[PBEsol] CaCoNiPb2 in P42/mmc: volume = 21.3 Å³/atom
[MACE-MPA-0 (machine-learned potential)] Hf3MoSc3N8 in R-3m: lowest optical phonon at the zone centre (negative if imaginary) = 82.75 cm⁻¹
[GW (G₀W₀@HSE06)] Ag3AsO4 in R3c, -0.5% strain applied along the [11-20] axis: computed band gap = 1.79 eV; vs observed: Ag3AsO4 (P-43n): optical gap = 1.55 eV (from a Tauc plot for direct transitions, at an unstated temperature, by diffuse reflectance, on a powder)
[r²SCAN] Pt7Fe2 in Fmmm: bulk modulus = 245 GPa